Calculated properties

When the (001) surface of Ca2BiF (P2_1/c) (slab thickness = 13.8 Å) is calculated with HSE06 hybrid DFT, the theoretical smallest direct gap is 1.530 eV.

When a sheet of RhClI2 (C2/m) (2 layers) is calculated with HSE06+D3, the theoretical smallest direct gap is 2.285 eV and the hole mass (harmonic mean over directions) is 1.950 m_e.

When MgCu2Se2 (R-3m) is calculated with HSEsol, the theoretical smallest direct gap is 1.271 eV.

We ran SCAN+rVV10 on the (110) surface of SnSi2Ge3 (C2/m) (d_slab = 7.9 Å, hydrogen termination) and found that its theoretical smallest direct gap is 1.370 eV.

We ran HSEsol+SOC on a (001)-oriented film of RbNaMgO2 (~9 Å thick, indexed on the ordered crystal's axes) and found that its theoretical smallest direct gap is 2.920 eV.

When an isolated sheet of SnTeS4 (Pmn2_1) (2 layers thick) is calculated with HSE06+D3(BJ), the theoretical smallest direct gap is 1.597 eV and the hole mass (harmonic mean over directions) is 0.513 m_e.

We ran HSE06 hybrid DFT on the (100) surface of AlBAs2 (P-4m2) (slab thickness = 9.1 Å) and found that its theoretical smallest direct gap is 1.079 eV.

When the (010) surface of ordered LiTe0.5S1.5 (P2_1/c) (slab thickness = 17.0 Å) is calculated with DFT (PBEsol), the theoretical smallest direct gap is 0.798 eV. As measured, bulk LiTe0.5S1.5 (P21/c) has a band gap of 1.95 eV (powder, diffuse reflectance).